Simulation summary

- BeZn3S3Se (R3m, #160): HSE06 computed E_gap 3.01 eV
- Li2PtO3 (C2/m, #12), +1.5% uniaxial deformation along [100]: r2SCAN low-frequency dielectric constant 19.9
- Ti2ZnN MAX phase, uniaxial strain ∥ [1-100]: +2.4%, transverse dimensions constant: r2SCAN mean nearest-neighbour distance 2.260 Å, smallest first-neighbour distance of nitrogen 2.071 Å, distance from nitrogen to the furthest atom in its first coordination sphere 2.097 Å
- body-centered cubic Ta, +1.2% uniaxial deformation along [111]: spline MEAM (force field) mean atomic volume 18.4 Å^3/atom [experiment: unstrained Ta (Im-3m): volume 18.01 Å³/atom (diffraction)]
- LiMgPdSn-type MnCoNiAl: WC formation energy from the elements -0.36 eV/atom
- ordered HgS0.6Te0.4 (I-4m2, #119): PET-MAD-S 1.6 (machine-learned potential) Hill shear modulus 13.41 GPa, VRH Young's modulus 36.73 GPa, C11 73.25 GPa, C12 27.14 GPa, C13 41.82 GPa, C33 53.84 GPa
- Rb2ZnF6 (Fm-3m, #225), cell parameters taken from Rb2HgF6: HSE06 (remark: doubtful: a missing or small moment may come from starting with too little spin, or none) computed E_gap 0.00 eV
- BaRaCaTeO6 (F-43m): r2SCAN min. optical phonon freq. at Γ (imag. as negative) 85.48 cm^-1, average electronic part of the relative permittivity 3.708, orientationally averaged refractive index in the long-wavelength limit 1.926, birefringence Δn (ne − no) 0.000
- HfTiMoCo (P4mm, #99), cell parameters taken from HfTiMoPt: PBEsol+SOC magnetic moment per atom 0.09 μ_B/atom
- Ag, +3% (111) biaxial strain: optB86b-vdW mean atomic volume 17.7 Å^3/atom [experiment: unstrained Ag (Fm-3m): volume 17.05 Å³/atom (293 K, diffraction)]
- TaCu2In (Fm-3m, #225), +3% biaxial strain in (110), no Poisson relaxation: HSE06 electronic density of states near the Fermi level (within about 0.2 eV) 0.383 states/eV per atom, average vF 4.450 10⁵ m/s, energy relative to the unstrained structure 27.15 meV atom⁻¹, mean in-plane stress σ∥ (positive = tensile) 8.653 GPa
- La2Mn2O3S2 (I4/mmm, #139): PET-OMat-S (machine-learned potential) (remark: not the ground state) bulk modulus B 79 GPa